Ag3PTe2S2 in Pc / HSE06 / theoretical energy gap: 1.63 eV
C2Cl4N3P in Cmcm, under 1.5 GPa / evGW0@r2SCAN / theoretical energy gap: 6.36 eV
Hg3SeTe2 in I-4m2, under 2 GPa / B3LYP / theoretical energy gap: 0.26 eV
triclinic rubrene (C42H28) in P-1 / rVV10 (remark: doubtful: the cell isn't fully relaxed) / theoretical energy gap: 1.19 eV [expt.: optical gap 2.38 eV (20 K, transmission EELS)]